First-principles data

Task: estimate the DFT-r2SCAN result for Ag2InF6 in P42/mnm.
Answer: ΔEf -1.93 eV/atom

Q: What does Boltzmann equation in the hybrid HSE06 give for rhombohedral Mg₄HgSe₅ in R3m?
A: The relative coherence contribution to the lattice thermal conductivity at 300 K (BTE, HSE06) is 2.03 %, the lattice thermal conductivity anisotropy ratio κ_max/κ_min at 300 K (BTE, HSE06) is 4.00, the phonon thermal conductivity κph in the direction where it is lowest, from the Boltzmann equation with HSE06 at 300 K is 1.62 W/mK, the average phonon linewidth-to-frequency ratio at 300 K from the Boltzmann transport equation with HSE06 is 2.29 % and the Tr(κph)/3 at 300 K at the HSE06 level is 4.9 W/mK.

Task: estimate the DFT-HSE06 result for SbSiTe3 in R-3.
Answer: calculated electronic band gap 0.96 eV
Experiment gives SbSiTe3 (R-3) a band gap of 0.6 eV (powder, optical absorption edge).

Q: What does DFT-r2SCAN give for trigonal LaScTeO₆ in P3̄1c?
A: The B0 is 134 GPa.

Q: What does DFT-r2SCAN give for monoclinic Ta₄Ga₂C in C2/m?
A: The ΔEf is -0.38 eV/atom.

Task: estimate the r2SCAN+U result for orthorhombic BaPr₃Ni₂O₈ in Amm2.
Answer: ΔEf -2.76 eV/atom

Task: estimate the DFT-r2SCAN result for monoclinic Ba₂Sn₃O₈ in C2/m.
Answer: density ρ 5.98 g/cm3, energy above the convex hull of competing phases 46 meV atom⁻¹ and cohesive energy 5.09 eV/atom

Q: What does r2SCAN, from the elastic constants give for columbite titanium dioxide?
A: The compressional wave speed in the polycrystal is 9.04 km s⁻¹, the vt (polycrystal) is 4.66 km s⁻¹ and the Debye characteristic temperature from elastic data is 712 K.
When TiO2 (phase not stated) is measured, the longitudinal speed of sound is 9.26 km/s (298 K) and the Debye temperature is 782 K. When TiO2 (rutile, P42/mnm) is measured, the transverse speed of sound is 5.138 km/s (single crystal, 298 K, Hill average from single-crystal constants, ultrasonic pulse).

Q: What does DFT-r2SCAN give for orthorhombic Rh₃Al₂B₂ in Cmmm?
A: The density ρ is 8.00 g/cm3, the energy above the convex hull of competing phases is 221 meV atom⁻¹, the cohesive energy is 5.70 eV/atom and the density of states at the Fermi level is 0.38 per eV per atom.

Task: estimate the r2SCAN+rVV10 result for monoclinic KNa₂ErI₆ in C2 (remark: 4f moments left out).
Answer: magnetization M 0.00 μB per atom

Task: estimate the DFT-HSE06 result for monoclinic CdZn₂S₃ in Cc.
Answer: 300 K lattice thermal conductivity (LTC) along a from the Peierls–Boltzmann equation using HSE06 12.61 W/mK, bb component of the lattice thermal conductivity tensor at 300 K (BTE with HSE06 force constants) 11.32 W/mK, lattice thermal conductivity along the c axis at 300 K (BTE, HSE06) 12.24 W/mK, phonon mean-free-path at a normalised accumulated thermal conductivity of 0.5 at 300 K (Peierls–Boltzmann equation, HSE06) 256.8 nm, mean lattice contribution to the thermal conductivity at 300 K with all elements monoisotopic (Boltzmann equation, HSE06) 12.45 W/mK and relative weight of the four-phonon channel in the scattering of phonons that carry heat, from HSE06-based Boltzmann transport at 300 K 16.0 %

Task: estimate the DFT-r2SCAN result for Cu2MnAl Heusler alloy in Fm-3m.
Answer: width of the energy window where the principal components of Re ε differ in sign 0.00 eV, CIELAB chroma 30, L* value 75.3, a* (CIE 1976 L*a*b*) 17, CIE b* 25 and lowest principal plasma energy 7.26 eV

Q: What does r2SCAN+rVV10 give for beta-gallium(II) sulfide in P6₃/mmc?
A: The κ_lat along the highest-conductivity axis (T = 300 K, r2SCAN+rVV10) is 41.1 W/mK.

Task: estimate the DFT-r2SCAN result for rhombohedral AlSiSe₃ in R3̄.
Answer: electronic dielectric permittivity εel (r2SCAN meta-GGA) 6.57

Task: estimate the r2SCAN+rVV10 result for monoclinic cesium tetratitanate (Cs₂Ti₄O₉) in C2/m.
Answer: density ρ 4.52 g/cm3, energy above the convex hull of competing phases -15 meV atom⁻¹ and cohesive energy 6.28 eV/atom

Task: estimate the DFT-r2SCAN result for cubic KBaTa₂O₆ in Fm3̄m.
Answer: magnetization M 0.00 μB per atom

Task: estimate the r2SCAN+rVV10 result for the (001) surface plane of triclinic Al₂Ge₄O₁₀(O₂) in P1̄.
Answer: valence band maximum below the vacuum level 7.53 eV

Q: What does DFT-r2SCAN give for orthorhombic Mn₆Fe₂Co in Amm2?
A: The volume is 12.9 A^3/atom.

Q: What does DFT-r2SCAN give for the (010) surface of KZnScTe3 in Cmcm?
A: The valence band maximum below the vacuum level is 3.17 eV.

Q: What does DD-r2SCANH with spin-orbit coupling give for rhombohedral Cs₃(CO₃)F in R3̄c?
A: The energy by which the lowest direct gap exceeds the band gap with the DD-r2SCANH functional is 0.00 eV.

Q: What does DFT-r2SCAN give for rhombohedral Sr₃Lu₄O₉ in R32?
A: The density ρ is 7.50 g/cm3, the energy above the convex hull of competing phases is 68 meV atom⁻¹ and the cohesive energy is 6.50 eV/atom.

Task: estimate the DFT-r2SCAN result for the (131) surface plane of orthorhombic CaPrSi₃ in Cmcm.
Answer: work function Φ 3.57 eV

Task: estimate the r2SCAN+U result for monoclinic TiV₂O₆ in Cm.
Answer: magnetization M 0.00 μB per atom

Q: What does DFT-r2SCAN give for the (312̄) surface plane of monoclinic MgAg₃Al in P2₁/c?
A: The surface formation energy is 0.99 J/m2.